Compound  Space group  Case  Functional  Remark  Result  experiment
WRh3  P63/mmc  -  PBEsol  -  volume 13.9 Å3/atom  volume = 14.00 Å³/atom (diffraction)
LiPd<sub>2</sub>Sn  Fm-3m, no. 225  -  PET-MAD-S 1.6 (machine-learned potential)  -  min. optical phonon freq. at Γ (imag. as negative) 114.0 1/cm  -
HfMgPd<sub>2</sub>  Fm-3m, no. 225  -  PBEsol  -  min. optical phonon freq. at Γ (imag. as negative) 102.9 1/cm  -
Au<sub>10</sub>TaV  Imm2, no. 44  -  PBEsol+DMFT  not the ground state  long-time d-shell moment in the paramagnet (maximum over sites) 2.515 Bohr magnetons; maximum instantaneous local moment of a d shell 2.952 Bohr magnetons  -
Mg<sub>2</sub>N<sub>2</sub>OSSc<sub>2</sub>  I4/mmm, no. 139  -  MACE-MPA-0 (machine-learned potential)  -  isotropic shear modulus μ (Hill approximation) 112.2 GPa; polycrystalline Young's modulus (Hill) 273.7 GPa; highest Γ-point phonon frequency of the simulation cell 518.6 1/cm; isotropic Poisson ratio (VRH) 0.220; polycrystalline longitudinal sound velocity 9.262 km s⁻¹; shear sound speed (polycrystalline) 5.549 km s⁻¹  -
Cu<sub>2</sub>Se<sub>5</sub>Y<sub>2</sub>Zn  Cm, no. 8  with the lattice vectors of Cu<sub>2</sub>ZnIn<sub>2</sub>Se<sub>5</sub>  HSE06  -  calculated VBM–CBM gap 1.61 eV  -
In4P2AsSb  P3m1  -3% biaxial strain in the (0001) plane, other dimensions held  r2SCAN  -  mean nearest-neighbour distance 2.574 angstrom; minimum first-shell coordination distance d<sub>min</sub> of Sb 2.702 angstrom; longest Sb bond length in the first coordination shell 2.786 angstrom  -
Se<sub>4</sub>Sn<sub>2</sub>TaTe<sub>2</sub>  C2/m, no. 12  -  rev-vdW-DF2  -  electronic density of states near the Fermi level (within about 0.2 eV) 0.501 states/eV per atom  -
Hf2V2C3N  Pmmm  -  PBEsol  -  electronic density of states near the Fermi level (within about 0.2 eV) 0.397 states/eV per atom; isotropic shear modulus μ (Hill approximation) 189.5 GPa; polycrystalline Young's modulus (Hill) 458.5 GPa; isotropic Poisson ratio (VRH) 0.210; polycrystalline longitudinal sound velocity 7.182 km s⁻¹; shear sound speed (polycrystalline) 4.352 km s⁻¹  -
GaInPSb  Pmm2, no. 25  biaxial ε<sub>∥</sub> = +3%, (100) plane  r2SCAN  without LO-TO splitting  highest-frequency Γ mode without LO–TO splitting 291 1/cm  -
bismuth oxyselenide  I4/mmm, no. 139  under uniaxial strain of +1.5% in the [001] direction, other dimensions fixed  HSE06  -  calculated minimum direct band gap 2.231 eV  -
ReOs7  P-6m2  -  LAK  -  electronic density of states near the Fermi level (within about 0.4 eV) 0.520 states/eV per atom  -